DFT results

PBEsol gives orthorhombic BaTiO3 (uniaxial strain ε = +3% along [010]) (remark: without LO-TO splitting) a highest-frequency Γ mode without LO–TO splitting of 533 1/cm. In the lab, unstrained BaTiO3 (Amm2) shows a highest zone-centre phonon of 532 cm⁻¹ (Raman scattering).